{"compound": "C6H9AsO6", "space_group": "#161", "lab value": "volume = 11.02 Å³/atom (diffraction)", "method": "r²SCAN+rVV10", "volume [Å³ per atom]": 10.0}
{"compound": "CaAlO(BO3)", "space_group": "#37", "lab value": "volume = 12.89 Å³/atom (diffraction)", "method": "r²SCAN+rVV10", "volume [Å³ per atom]": 12.8}
{"compound": "K2Pb(SeO4)2", "space_group": "#166", "method": "r²SCAN+rVV10", "volume [Å³ per atom]": 14.9}
{"compound": "HfTaSi", "space_group": "#139", "method": "DFT (r2SCAN)", "volume [Å³ per atom]": 17.7}
{"compound": "θ-CuAl2", "space_group": "#140", "lab value": "volume = 14.96 Å³/atom (diffraction)", "method": "DFT (r2SCAN)", "volume [Å³ per atom]": 14.4}
{"compound": "CuHg2GaS4", "space_group": "#121", "method": "r²SCAN+rVV10", "volume [Å³ per atom]": 21.7}
{"compound": "AlTaO4", "space_group": "#12", "lab value": "volume = 11.73 Å³/atom (diffraction)", "method": "DFT (r2SCAN)", "volume [Å³ per atom]": 11.8}
{"compound": "Fe6AlGe", "space_group": "#123", "method": "DFT (r2SCAN)", "volume [Å³ per atom]": 11.4}
{"compound": "Y6O", "space_group": "#148", "method": "DFT (r2SCAN)", "volume [Å³ per atom]": 27.9}
{"compound": "ordered Mg0.75Zn0.25S", "space_group": "#31", "system": "no spin", "method": "DFT (r2SCAN)", "volume [Å³ per atom]": 21.8}
{"compound": "Ti5Ni2Zn4", "space_group": "#55", "method": "DFT (r2SCAN)", "volume [Å³ per atom]": 14.5}
{"compound": "Cu8Ge3", "space_group": "C2/m", "method": "DFT (PBEsol)", "volume [Å³ per atom]": 12.4}
{"compound": "Ni2PtCu", "space_group": "P4/mmm", "method": "DFT (r2SCAN)", "volume [Å³ per atom]": 12.1}
{"compound": "PbSn4Te5", "space_group": "#139", "method": "r²SCAN+rVV10", "volume [Å³ per atom]": 32.5}
{"compound": "Tl2WO4", "space_group": "P-3m1", "method": "hybrid DFT (HSE06)", "volume [Å³ per atom]": 21.2}
{"compound": "Sb4(AsO4)(PO4)3", "space_group": "#8", "method": "vdW-DF-cx", "volume [Å³ per atom]": 13.8}
{"compound": "Zr20Si16B", "space_group": "#1", "system": "no spin", "method": "DFT (r2SCAN)", "volume [Å³ per atom]": 18.3}
{"compound": "La17MnSn6O36", "space_group": "#1", "method": "HSEsol", "volume [Å³ per atom]": 16.7}
{"compound": "Ge2SiS6", "space_group": "C2/c", "method": "r²SCAN+rVV10", "volume [Å³ per atom]": 23.5}
{"compound": "K3LiPtO4", "space_group": "#15", "method": "hybrid DFT (HSE06)", "volume [Å³ per atom]": 16.5}
{"compound": "ZrIn", "space_group": "#123", "method": "DFT (r2SCAN)", "volume [Å³ per atom]": 21.9}
{"compound": "GdNi3", "space_group": "#166", "lab value": "volume = 14.70 Å³/atom (diffraction)", "method": "DFT (r2SCAN)", "volume [Å³ per atom]": 14.3}
{"compound": "KGaTe2", "space_group": "Fdd2", "method": "DFT (r2SCAN)", "volume [Å³ per atom]": 36.7}
{"compound": "K4ZnAs2", "space_group": "#166", "lab value": "volume = 36.67 Å³/atom (293 K, diffraction)", "method": "HSE06+D3", "volume [Å³ per atom]": 34.2}
{"compound": "La4Ru", "space_group": "#141", "method": "DFT (PBEsol)", "volume [Å³ per atom]": 32.3}
{"compound": "Y3MnCo8", "space_group": "#166", "method": "DFT (r2SCAN)", "volume [Å³ per atom]": 14.9}
{"compound": "HfCl4", "space_group": "P2/c", "lab value": "volume = 27.35 Å³/atom (diffraction)", "method": "DFT (r2SCAN)", "volume [Å³ per atom]": 29.1}
{"compound": "Co9Si4B2", "space_group": "I-42m", "method": "DFT (r2SCAN)", "volume [Å³ per atom]": 9.9}
{"compound": "CaBe2Ge2-type LaNi2As2", "method": "DFT (r2SCAN)", "volume [Å³ per atom]": 17.0}
{"compound": "SmCoGe2", "space_group": "Cmcm", "method": "DFT (r2SCAN)", "volume [Å³ per atom]": 18.0}
{"compound": "Ti8N5", "space_group": "P-4m2", "method": "DFT (r2SCAN)", "volume [Å³ per atom]": 11.5}
{"compound": "CuTa2Te4", "space_group": "P21/m", "method": "DFT (PBEsol)", "volume [Å³ per atom]": 23.4}